First-principles data

At the r2SCAN+D3(BJ) level, 2H-SnS2 (P-3m1) (-2% biaxial strain in the (0001) plane) shows an average volume per atom of 22.3 A^3/atom.
In the lab, unstrained SiC (3C, F-43m) shows a hole mass of 0.45 m_e. At the LDA level, 3C-silicon carbide (-1% uniaxial deformation along [110]) shows a m_h* (harmonic average over directions) of 0.523 m₀, an E(ε) − E(0) of 1.557 meV/atom and an axial stress under uniaxial loading (tensile positive) of -4.989 GPa.
According to LDA, L10 PtZn (P4/mmm, no. 123) (5 GPa) has a density of states N(E) averaged over approximately E_F ± 0.2 eV of 0.203 states/eV per atom and a ⟨v_F⟩ of 11.71 10⁵ m/s.
At the PBEsol level, cubic sodium sulphide (remark: without LO-TO splitting) shows a highest phonon wavenumber at q = 0 (without LO–TO splitting) of 205 1/cm.
According to PBE+D3, calcium copper oxide (CaCuO2) (P4/mmm, no. 123) (10 GPa) has an average volume per atom of 10.9 A^3/atom.
At the EAM (force field) level, B2 cobalt aluminide ((111) biaxial strain, ε = +0.75%) shows an E(ε) − E(0) of 1.103 meV/atom and a mean in-plane stress σ_∥ (positive = tensile) of 1.765 GPa.
At the PBEsol level, cubic zirconium mononitride (remark: without LO-TO splitting) shows a highest phonon wavenumber at q = 0 (without LO–TO splitting) of 501 1/cm.
At the WC level, intermetallic ZrSc3Ru4 (Im-3m, no. 229) shows a calculated band gap of 0.00 eV.
According to PBEsol, MgBe2N2 (P-3m1) (-1% uniaxial strain along [0001]) has a lowest optical-branch frequency at the BZ center (negative for an imaginary mode) of 332.7 1/cm, an average lattice thermal conductivity at 300 K of 44.14 W/mK, a lattice contribution to the thermal conductivity normal to the c axis at 300 K of 50.09 W/mK, a lattice thermal conductivity in the c direction at 300 K of 32.24 W/mK and an isotropic average of the lattice thermal conductivity tensor at 300 K in the absence of isotopic disorder of 46.35 W/mK.
At the r2SCAN level, intermetallic IrCu (Pmmn, no. 59) shows a B_0 of 234 GPa.
According to PBEsol, magnesium germanium nitride (P3m1, no. 156) has an average volume per atom of 12.0 A^3/atom.
At the PBEsol level, TiSiCN (P4/mmm, no. 123) shows a mass density of 4.597 g/cm^3, a mean nearest-neighbour (NN) spacing of 2.072 angstrom, a unit-cell edge length a of 2.981 angstrom, a unit-cell parameter c of 4.144 angstrom and a ⟨d_NN⟩ (Si site, 6-fold coordination) of 2.096 angstrom.
Experiment gives LiC (Immm) a = 3.656, b = 4.834, c = 5.442 Å (single crystal, powder X-ray diffraction, on the paper's own axes). Experiment gives unstrained LiC (orthorhombic, Immm) a density of 1.31 g/cm³ (X-ray). According to PBEsol, lithium carbide (LiC) (Immm, no. 71) ((001) biaxial strain, ε = +1.6%) has a unit-cell edge length a of 3.629 angstrom, a b lattice parameter of 4.882 angstrom, a unit-cell parameter c of 5.276 angstrom, a mass density of 1.347 g/cm^3, a mean nearest-neighbour (NN) spacing of 1.733 angstrom and a shortest center-to-vertex distance in the C coordination polyhedron of 1.261 angstrom.
At the MS2 level, Ca3BN3 (P4/mmm, no. 123) (biaxially strained by -3.6% in the (001) plane, cell otherwise fixed) shows a calculated band gap of 0.47 eV.
According to PBEsol, Nb2CN (P4/mmm, no. 123) (remark: without LO-TO splitting) has a highest phonon wavenumber at q = 0 (without LO–TO splitting) of 556 1/cm.
At the SCAN level, calcium palladium germanide (CaPd2Ge2) (I4/mmm, no. 139) shows an average volume per atom of 18.5 A^3/atom.
Experiment gives unstrained CaO (phase not stated) an electron mass of 0.5 m_e (700 K, Hall mobility). According to rev-vdW-DF2, rock salt quicklime (Fm-3m, no. 225) (+0.8% uniaxial deformation along [111]) has a m_e* of 0.56 m₀.
According to PBEsol, beta-Sn (I41/amd) (-0.8% biaxial strain in the (001) plane) has a ρ_0λ within the basal plane of 7.864 10⁻¹⁶ Ω m², a ρλ along the c-axis of 9.254 10⁻¹⁶ Ω m², an E(ε) − E(0) of 1.299 meV/atom and a mean in-plane stress σ_∥ (positive = tensile) of -1.056 GPa.
In the lab, Na (Im-3m) shows a longitudinal speed of sound of 3.305 km/s. In the lab, Na (bcc, Im-3m) shows a shear modulus of 2.53 GPa (298 K), a Young's modulus of 6.8 GPa and a Poisson's ratio of 0.342. According to LDA, hcp sodium has a density of states N(E) averaged over approximately E_F ± 0.4 eV of 0.439 states/eV per atom, a Hill shear modulus of 3.33 GPa, an isotropic Young's modulus in the Voigt–Reuss–Hill (VRH) scheme of 8.89 GPa, an energy relative to the body-centred cubic (bcc) structure of -0.52 meV/atom, a Hill-averaged Poisson ratio of 0.337 and a longitudinal acoustic velocity (polycrystalline average) of 3.439 km s⁻¹.
According to PBE, wurtzite aluminum nitride (biaxially strained by +4.5% in the (0001) plane, cell otherwise fixed) has a m_e* of 0.26 m₀.
According to PET-MAD-S 1.6 (machine-learned potential), tantalum tungsten molybdenum carbide (TaWMoC2) (R3m, no. 160) has an enthalpy of formation of -0.20 eV per atom.
According to PBEsol, B1 strontium selenide (biaxially strained by +3% in the (001) plane, cell otherwise fixed) has a mean nearest-neighbour (NN) spacing of 3.102 angstrom, a shortest center-to-vertex distance in the Sr coordination polyhedron of 3.102 angstrom and a first-shell Sr bond distance (max.) of 3.195 angstrom.
In the lab, unstrained YIn3 (Pm-3m) shows a resistivity of 8 μΩ cm (single crystal, 295 K, four-wire resistance). According to PBEsol, AuCu3-type YIn3 ((001) biaxial strain, ε = +1%) has a lowest optical-branch frequency at the BZ center (negative for an imaginary mode) of 89.22 1/cm, a phonon-limited basal-plane resistivity at 300 K of 13.66 μΩ cm, a phonon-limited electrical resistivity ρ_c at 300 K of 12.39 μΩ cm, an e-ph coupling constant of 0.450 and an electron MFP at 300 K of 9.540 nm.
According to r2SCAN, SrGaSiH (P3m1, no. 156) ((0001) biaxial strain, ε = +1.2%) has a calculated minimum direct energy gap of 1.285 eV.